Computed values

According to LDA, GaNi3 (space group No. 221) has a volume of 10.6 A^3/atom.

In experiments on unstrained SnSe2 (P-3m1), the volume is 25.73 Å³/atom (diffraction). At the PBE+D3(BJ) level, 1T-tin diselenide (under uniaxial strain of -2.25% in the [0001] direction) shows a volume of 25.2 A^3/atom.

According to LDA, CdHgZn3S5 (space group R3m) (-2.25% biaxial strain in the (11-20) plane) has a volume of 20.5 A^3/atom.

At the PBEsol level, AlCo2Ir (space group No. 71) (under uniaxial strain of -1.5% in the [100] direction) shows a volume of 12.0 A^3/atom.